First-principles data

crystal & symmetry & system & experimental value & theory & remark & V/N [Å^3/atom] \\
\hline
tetragonal YAu₄Ag₂ & I4/mmm, tetragonal & - & - & DFT-r2SCAN & - & 19.4 \\
Zr2PdSi2 & P4/mbm & - & - & SOGGA & - & 16.5 \\
tetragonal Cr₅B₃ & I4/mcm, tetragonal & - & volume 9.18 Å³/atom (diffraction) & PET-MAD-S 1.6 (machine-learned potential) & - & 9.0 \\
PtNi7B4 & Cmm2 & - & - & DFT-PBEsol & - & 9.0 \\
CeBiTe & P4/nmm & - & - & DFT-r2SCAN & - & 31.9 \\
cubic perovskite strontium ferrate(IV) & - & +2% biaxial strain in the (001) plane & - & DFT-r2SCAN & - & 11.6 \\
orthorhombic Co₂Cu₃Al₃ & Pmmm, orthorhombic & - & - & DFT-HSE06 & doubtful & 12.8 \\
cubic Sn₃As₄ & P-43m, cubic & at 2 GPa & - & MACE-MPA-0+D3(BJ) (machine-learned potential) & - & 26.6 \\
hexagonal ZrFe₆P₄ & P-6m2, hexagonal & - & - & SevenNet-0 (machine-learned potential) & - & 11.4 \\
monoclinic K₂Cd₂STeSe & Cm, monoclinic & +1.5% biaxial strain in the (001) plane & - & DFT-r2SCAN & - & 32.3 \\
trigonal V₂CrRuN₄ & P3m1, trigonal & -3.6% uniaxial strain along [1-100] & - & PET-OMAD-S (machine-learned potential) & - & 8.3 \\
tetragonal ordered Ge₀.₇₅Sn₀.₂₅Se₀.₅Te₀.₅ & P4mm, tetragonal & - & - & DFT-PBEsol & - & 25.2 \\
Ti2MnRh2AuGa2 & P-4m2 & - & - & DFT-r2SCAN & - & 14.2 \\
monoclinic La₄CuO₇ & C2/m, monoclinic & at 20 GPa & - & PET-OMat-S (machine-learned potential) & - & 13.5 \\
monoclinic Ag₃P₁₁ & Cm, monoclinic & +2% biaxial strain in the (100) plane & unstrained Ag3P11 (Cm): volume 20.31 Å³/atom (diffraction) & PET-OMat-S (machine-learned potential) & - & 21.4 \\
GaIn2B2P4N & Imm2 & - & - & DFT-r2SCAN & - & 16.3 \\
triclinic C₄H₁₀N₄S₂ & P-1, triclinic & at 4 GPa & - & PET-OMat-S+D3(BJ) (machine-learned potential) & - & 8.2 \\
cubic Ni₂CoSn & F-43m, cubic & - & - & DFT-r2SCAN & doubtful & 13.0 \\
Ca2InGaN2 & P4mm & - & - & SevenNet-0 (machine-learned potential) & - & 17.5 \\
Si3As4 & P-43m & -1.5% uniaxial strain along [111] & - & DFT-PBEsol & - & 21.0 \\
tetragonal sodium lanthanum titanate & P4/mmm, tetragonal & - & - & DFT-PBEsol & - & 11.6 \\
monoclinic CdPb₂O₂Cl₂ & C2/m, monoclinic & - & - & rev-vdW-DF2 & - & 21.9 \\
tetragonal barium titanium oxide & - & -2.4% uniaxial strain along [110] & unstrained BaTiO3 (P4mm): volume 12.85 Å³/atom (diffraction) & DFT (LDA) & - & 12.3 \\
tetragonal FePt₄Zn & P4/mmm, tetragonal & -4.5% biaxial strain in the (001) plane & - & SCAN+rVV10 & - & 13.4 \\
trigonal NbV₅C₃ & P31m, trigonal & - & - & PET-OMAD-S (machine-learned potential) & - & 11.1 \\
urea (CH4N2O) & P-421m & at 2 GPa & CH4N2O (P-421m) at ambient pressure: volume 9.17 Å³/atom (148 K, diffraction) & rVV10 & - & 8.2 \\
C6H16B2Cl4N2 & P-1 & +4.5% biaxial strain in the (001) plane & - & rVV10 & - & 10.3 \\
ZnTiCl6 & Fm-3m & - & - & DFT-PBEsol & - & 26.8 \\
titania(B) & C2/m, monoclinic & -1% uniaxial strain along [100] & unstrained TiO2 (P42/mnm): volume 10.41 Å³/atom (diffraction) & rigid-ion Morse (force field) & doubtful: it relaxed to a cell whose proportions differ from the given one's by over 8% & 12.2 \\
cubic Yb₃InC & Pm-3m, cubic & - & - & SevenNet-0 (machine-learned potential) & - & 26.0 \\
cubic LaSn & Pm-3m, cubic & - & - & DFT-r2SCAN & - & 31.4 \\
K2CaBr4 & I4/mmm & - & - & MS-B86bl & - & 41.1 \\